crystal	space group	system	functional	remark	result	experiment
InGaB2N4	I-42m	+1.6% biaxial strain in the (110) plane	DFT-r2SCAN	-	out-of-plane strain normal to (110) -0.786 %	-
Mg3HgTe4	Amm2	uniaxial [001] strain of -1%	CAM-B3LYP	-	calculated E_g (direct) 4.214 eV	-
CdSrCs2Cl6	Fm-3m	-	mBEEF	-	E_f -2.2 eV/atom	-
ZrScP2	R-3m	-	r2SCAN+SOC	-	E_f -1.6 eV/atom	-
InAl3As4	P-43m	-1.6% uniaxial strain along [001]	DFT-PBEsol	-	strain energy 1.225 meV/atom; σ (uniaxial, tension positive) -0.989 GPa	-
ZrHfGe2O8	Cm	-	DFT-PBEsol	-	ε_s 13	-
Ti2CSi MAX phase	-	+0.5% (0001) biaxial strain	DFT-r2SCAN	-	out-of-plane strain normal to (0001) -0.297 %	-
Mg4CaSrP2As2	Cm	-	PET-MAD-S 1.6 (machine-learned potential)	-	E_f -1.1 eV/atom	-
double perovskite MgBa2TeO6	-	-	DFT-PBEsol	doubtful	direction-averaged hole mass m_h (harmonic mean) 1.190 m₀	-
TiNbP2	R3m	on the lattice of ScNbP2	optPBE-vdW	-	density of states N(E) averaged over approximately E_F ± 0.2 eV 0.831 states/eV per atom; mean Fermi speed 2.824 10⁵ m/s	-
InAgNi	F-43m	-	TM	-	volume per atom 18 Å3/atom	-
RuSi2	Fm-3m	-	DFT-HSE06	-	volume per atom 15 Å3/atom	-
Li2O	P42/mnm	uniaxial [100] strain of +1.5%	PET-MAD-S 1.6 (machine-learned potential)	-	volume per atom 9 Å3/atom	unstrained Li2O (Fm-3m): volume = 8.22 Å³/atom (diffraction)
HfZrN2O	I4mm	at 6 GPa	DFT-r2SCAN	doubtful: two programs disagree under PBEsol	c-axis lattice thermal conductivity at 300 K 6.855 W/(m·K)	-
Rh3NiAl2	P4/mmm	-	DFT-r2SCAN	-	density of states N(E) averaged over approximately E_F ± 0.4 eV 0.496 states/eV per atom; degree of spin polarisation around E_F -54.93 %; maximum zone-centre vibrational frequency of the computational cell 378.2 cm⁻¹; largest atomic spin magnetic moment 1.103 μB	-
HgGeF6	R-3	-	DFT-HSE06	-	minimum optical phonon frequency ω_min at the Γ point (imaginary modes negative) 85.06 cm⁻¹	-
VP2	C2/m	uniaxial [001] strain of -0.8%	PBEsol+DMFT	-	calculated electronic band gap 0.0 eV	-
Be2HF3	C2	-	SevenNet-l3i5 (machine-learned potential)	-	bulk modulus B 28 GPa	-
AlCdInSc	Pmmm	-	DFT-HSE06	doubtful	mean Fermi speed 9.167 10⁵ m/s	-
Ga3AlP2Sb2	C2	-	CAM-B3LYP	-	calculated E_g (direct) 4.146 eV	-
CuSrAs	P63/mmc	-	DFT-HSE06	-	volume per atom 23 Å3/atom	-
CdMgO2	I-42d	-	DFT-PBEsol	-	electron effective mass 0.23 m₀	-
Ag3Ni2	R-3m	-	EAM (force field)	-	volume per atom 15 Å3/atom	-
NbMg4SO4	I4/m	-	DFT-PBEsol	-	bulk modulus B 137 GPa	-
K3Co2BiO6	C2/m	-	DFT-PBEsol	not the ground state	total magnetic moment per atom 0.5 Bohr magnetons per atom	-
half-Heusler PtHfGe	-	-	rSCAN	-	electron effective mass 0.97 m₀	-
SnNbTiHf	P4mm	-	rVV10	doubtful: it includes the strain energy of another functional's geometry	E_f -0.2 eV/atom	-
HfNaKF6	P312	-	DFT-PBEsol	-	elastic constant C33 21.71 GPa; elastic constant C44 11.65 GPa; ν_VRH 0.291; polycrystalline P-wave velocity 3.090 km/s; speed of sound (shear waves, polycrystal) 1.677 km/s; θ_D from elastic constants 213.7 K	-
PbPtAsO6	P312	-	optB88-vdW	-	volume per atom 13 Å3/atom	-
Ca2CdWO6	R3	-	r2SCAN+D3(BJ)	-	electron effective mass 1.29 m₀	-
hexagonal close-packed Ar	-	at 8 GPa	PET-OMat-S+D3(BJ) (machine-learned potential)	-	minimum optical phonon frequency ω_min at the Γ point (imaginary modes negative) 80.91 cm⁻¹	-
Bi3Rh4Mn4Sb	P-43m	-	DFT-HSE06	-	E_f -0.4 eV/atom	-